Calculated properties

crystal, symmetry, case, method, result, experiment
Sc₄Mg₃Cu₂, No. 139, spin polarisation off, r²SCAN, formation energy from the elements -0.1 eV per atom, -
ZrBr, R-3m, -, r2SCAN+rVV10, density 5.66 g/cm³; formation energy with respect to competing phases -55 meV/atom; cohesive energy 4.91 eV per atom; D(E_F) 0.16 per eV per atom, -
AgTaF₉, No. 1, -, r²SCAN, formation energy from the elements -2.2 eV per atom, -
LiYSe₂, No. 141, -, r²SCAN, atomic volume 23 Å³/atom, -
CuU3O10, P-1, -, r²SCAN, density 7.56 g/cm³; formation energy with respect to competing phases -15 meV/atom; cohesive energy 6.37 eV per atom, -
niobium dioxide, No. 71, -, r2SCAN+D4, atomic volume 13 Å³/atom, NbO2 (I41/a): volume 11.71 Å³/atom (diffraction)
LuIr₄B₄, No. 86, -, r²SCAN, formation energy from the elements -0.6 eV per atom, -
LaEu2P2, P-3m1, -, r²SCAN, computed bandgap energy 0.0 eV, -
thallium bismuth telluride, No. 166, -, HSE06 with spin-orbit coupling, E_g(HSE06) − E_g(HSE06+SOC) 0.67 eV, -
SrCa₂Ti₃N₆, No. 12, -, r²SCAN, density 4.57 g/cm³; formation energy with respect to competing phases 134 meV/atom; cohesive energy 5.56 eV per atom, -
Na4NpO5, I4/m, -, r²SCAN, magnetization M 0.0 μ_B/atom, -
RbClO4, Pnma, -, r²SCAN, density 3.07 g/cm³; formation energy with respect to competing phases 18 meV/atom; cohesive energy 2.98 eV per atom, density 3.04 g/cm³ (298 K)